Calculated properties

In5GaAs6 (No. 157) was studied in DFT (PBEsol), where its theoretical band-gap energy equals 0.00 eV.

PbSn2SSe2 (P-3m1) was studied in DFT (PBE), where its theoretical band-gap energy equals 0.00 eV.

Within RPBE, rock-salt YS (No. 225) is found to have a theoretical band-gap energy of 0.00 eV. Measurements on it find a band gap of 0 eV (a metal, no gap).

TiSn2S6 (No. 164) (-0.8% biaxial strain in the (0001) plane) was studied in vdW-DF, where its theoretical band-gap energy equals 0.45 eV.

Within hybrid DFT (HSE06), Li5PS4Cl2 (No. 38) (-0.75% uniaxial strain along [010]) is found to have a theoretical band-gap energy of 3.93 eV.

cubic LaCrO3 was studied in DFT (PBEsol) (remark: not the ground state; doubtful: the gap is so narrow that the bands may be crossed or inverted), where its theoretical band-gap energy equals 0.03 eV. In experiments on LaCrO3 (orthorhombic, Pnma), the optical gap is 3.4 eV (optical measurement).

CoGa (No. 221) (on the lattice of CoFe) was studied in DFT (PBE), where its theoretical band-gap energy equals 0.00 eV.

Within PW91, ZrHfO4 (P-4m2) is found to have a theoretical band-gap energy of 4.15 eV.

wurtzite InP (No. 186) (+1.6% uniaxial strain along [1-100], other dimensions held) was studied in AM05, where its theoretical band-gap energy equals 0.61 eV. In the lab, InP (P63mc) shows a band gap of 1.42 eV (nanostructure, 300 K, photoluminescence).

Within HSE06@PBE, Cs2PdF6 (No. 225) (+2% uniaxial strain along [111]) is found to have a theoretical band-gap energy of 4.50 eV.

In2AuGaP4 (Pmm2) (+2.4% biaxial strain in the (100) plane, other dimensions held) was studied in DFT-LDA, where its theoretical band-gap energy equals 0.00 eV.

Within HSE06@PBE, SnGeO4 (P2/c) (-1% biaxial strain in the (001) plane) is found to have a theoretical band-gap energy of 2.99 eV.